Calculated properties

With PET-OMat-S (machine-learned potential), we obtain for Ta3NbC4 (Pm-3m) a volume per atom of 11 Å³/atom.
Calculations on orthorhombic TiNbSiGe (Pmmm) (under uniaxial strain of +2% in the [001] direction) with PET-OMat-S (machine-learned potential) yield a volume per atom of 16 Å³/atom.
With SevenNet-0 (machine-learned potential), we obtain for monoclinic Cd7SSe2Te4 (Cm) ((001) plane strained biaxially by +0.8%) a volume per atom of 33 Å³/atom.
Calculations on orthorhombic BaCuO2 (Cmcm) with DFT (PBE) yield a volume per atom of 17 Å³/atom.
Calculations on Lu3Co3Bi4 (I-43d) with DFT (PBE) yield a volume per atom of 22 Å³/atom.
Calculations on Mg2Zn3Te5 (R3m) with MACE-MPA-0 (machine-learned potential) yield a volume per atom of 32 Å³/atom.
With DFT (PBE), we obtain for cubic Mg2Ge (P = 1 GPa) a volume per atom of 23 Å³/atom.
Calculations on trigonal NbSn2O6 (P-3m1) with MACE-MPA-0 (machine-learned potential) (remark: doubtful: it relaxed to a cell whose proportions differ from the given one's by over 8%) yield a volume per atom of 12 Å³/atom.
Calculations on cubic Na3TaS4 (P-43m) with DFT (PBEsol) yield a volume per atom of 40 Å³/atom.
Calculations on orthorhombic Rb2NiTe2 (Immm) with r2SCAN+rVV10 yield a volume per atom of 33 Å³/atom.
Calculations on orthorhombic EuB2C (Pbam) with PBE+U yield a volume per atom of 12 Å³/atom.
Calculations on Ba2VNiO6 (P4/mmm) with PET-OMat-S (machine-learned potential) yield a volume per atom of 13 Å³/atom.
Calculations on ThCr2Si2-type BaRu2As2 (I4/mmm) with DFT-LDA yield a volume per atom of 20 Å³/atom.
Calculations on SiGe (Imm2) (-1% biaxial strain in the (001) plane) with PET-OMat-S (machine-learned potential) yield a volume per atom of 23 Å³/atom.
Calculations on tetragonal Ba2SrTi3O9 (P4mm) ((001) plane strained biaxially by -0.8%) with DFT-LDA yield a volume per atom of 12 Å³/atom.
With PET-OMat-S (machine-learned potential), we obtain for monoclinic ordered Ge0.5Si2.5N4 (Pm) a volume per atom of 11 Å³/atom.
With DFT (PBEsol), we obtain for cubic ordered Si0.625Ge0.375 (P-43m) a volume per atom of 21 Å³/atom.
With DFT-LDA, we obtain for SnGeSi (C2/m) (-0.5% biaxial strain in the (001) plane) a volume per atom of 24 Å³/atom.
Calculations on trigonal PtNiAl3 (P3m1) ((0001) plane strained biaxially by +2%) with DFT (PBE) yield a volume per atom of 16 Å³/atom.
Calculations on rocksalt TiC with DFT (PBE) yield a volume per atom of 10 Å³/atom. When TiC (Fm-3m) is measured, the volume is 10.13 Å³/atom (diffraction).
Calculations on cubic AlN (F-43m) ((001) plane strained biaxially by +1.6%) with PET-OMAD-S+D3(BJ) (machine-learned potential) yield a volume per atom of 10 Å³/atom. When unstrained AlN (P63mc) is measured, the volume is 10.43 Å³/atom (diffraction).
Calculations on trigonal ScGa2BN4 (P3m1) with DFT (r2SCAN) yield a volume per atom of 11 Å³/atom.
Calculations on monoclinic GeSi2 (C2/m) with PET-MAD-S 1.6 (machine-learned potential) yield a volume per atom of 21 Å³/atom.
With DFT (PBEsol), we obtain for gamma-TiAl a volume per atom of 16 Å³/atom.